Computed values

## tetragonal K2TeBrCl5 (space group I4mm, #107), -2.4% [100] uniaxial strain
r2SCAN results
V/N: 30 Å^3/atom

## rhombohedral Fe3C (space group R-3c, #167)
PBEsol results
V/N: 10 Å^3/atom
lab value: Fe3C (Pnma): volume = 9.67 Å³/atom (120 K, diffraction)

## tetragonal Sc5HfAg4 (space group P4/mmm, #123)
r²SCAN+rVV10 results
V/N: 20 Å^3/atom

## monoclinic In2Zr2Se3S3 (space group Pm, #6)
PBEsol results
V/N: 23 Å^3/atom

## cubic Cs2LiRuC6N6 (space group Fm-3m, #225)
MACE-MPA-0 (machine-learned potential) results
V/N: 20 Å^3/atom

## tetragonal Ag2Hg2TiS4 (space group I-42m, #121)
HSE06 results
remark: doubtful: it relaxed to a cell whose proportions differ from the given one's by over 8%
V/N: 25 Å^3/atom

## monoclinic HfZrMo4O16 (space group C2/m, #12), +2% [100] uniaxial strain
PET-OMAD-S (machine-learned potential) results
V/N: 17 Å^3/atom

## orthorhombic AgZnTe2 (space group Fdd2, #43)
PET-OMAD-S (machine-learned potential) results
V/N: 29 Å^3/atom

## orthorhombic Hf3Co6B3Si2Ge (space group Fmm2, #42)
LDA+SOC results
V/N: 11 Å^3/atom

## hexagonal Gd2O2S (space group P-3m1)
PBEsol results
V/N: 17 Å^3/atom
lab value: volume = 17.12 Å³/atom (diffraction)

## tetragonal Ba2Cu2NiO2Se2 (space group I4/mmm, #139)
r2SCAN results
V/N: 18 Å^3/atom

## tetragonal RuFe3Al4 (space group P4/mmm, #123)
PET-OMat-S (machine-learned potential) results
V/N: 12 Å^3/atom

## tetragonal Mg2Cd3S5 (space group I-4m2, #119)
r2SCAN results
V/N: 24 Å^3/atom

## CuCoSnTe4 (space group Imma)
BEEF-vdW results
V/N: 27 Å^3/atom

## LaLiGa (space group P63/mmc)
PET-OMAD-S (machine-learned potential) results
V/N: 22 Å^3/atom

## monoclinic Pd6Pt (space group C2/m, #12)
EAM (force field) results
V/N: 15 Å^3/atom